Simulation summary

SnSiO4 (space group C2221) by RPBE → average volume per atom 17.1 Å3/atom
CuNbO3 (space group R-3c, rhombohedral) by DFT-r2SCAN → average volume per atom 11.0 Å3/atom; vs experiment: CuNbO3 (C2/m): volume = 13.54 Å³/atom (diffraction)
Ga3Al3Sb4As2 (space group Pmm2, orthorhombic) by DFT-r2SCAN → average volume per atom 27.0 Å3/atom
CuInI4 (space group P-3m1, trigonal), (0001)-plane biaxial strain: -2.4% by PBE+D3(BJ) → average volume per atom 30.7 Å3/atom
Co3Pd (space group Imm2, orthorhombic), (010)-plane biaxial strain: -1.2% by DFT-PBEsol → average volume per atom 11.4 Å3/atom
Ge3Ga2Te6 (space group R3m, rhombohedral), (0001)-plane biaxial strain: +3% by rev-vdW-DF2 → average volume per atom 27.9 Å3/atom
Zn4ZrSb2As2 (space group P4/mmm, tetragonal), (001)-plane biaxial strain: -1.5% by DFT-PBE → average volume per atom 22.5 Å3/atom
Cu2PF (space group R-3m, rhombohedral), at p = 6 GPa by PET-MAD-S 1.6 (machine-learned potential) (remark: doubtful: it relaxed to a cell whose proportions differ from the given one's by over 8%) → average volume per atom 11.8 Å3/atom